Simulation summary

formula	symmetry	case	functional	remark	result	measured
Ag2Se	Cmce	-	GGA-PBEsol	-	heat of formation 0.00 eV per atom	Ag2Se (P212121): formation enthalpy = -43 kJ/mol, or -0.15 eV/atom (298 K, thermochemical tables)
ZrSiCSn	Pmm2, No. 25	-	GGA-PBE	-	atomic volume 18.9 Å^3/atom	-
Ba3TaHf2O9	P4/mmm	-	MACE-MPA-0 (machine-learned potential)	-	lowest zone-center optical phonon frequency (negative if imaginary) 64.60 cm-1	-
ordered Si0.125Ge0.875	P-43m, No. 215	+1.6% biaxial strain in the (111) plane, other dimensions held	GFN1-xTB (tight binding)	-	calculated energy gap 0.00 eV	-
intermetallic AgCu2Ni	F-43m, No. 216	-	SevenNet-0 (machine-learned potential)	-	atomic volume 13.1 Å^3/atom	-
Sr2ZrSnO6	P4/m	+1% biaxial strain in the (001) plane	GGA-PBE	-	calculated energy gap 3.20 eV	-
PbSe	-	sheet, -0.5% uniaxial strain in its plane, at right angles to a shortest lattice vector	GGA-PBEsol	without LO-TO splitting	top zone-centre optical mode 170 cm-1	-
MgPbGe2N4	Cm	at 2 GPa	revTPSS	doubtful	hole effective mass (harmonic mean over directions) 0.691 m0	-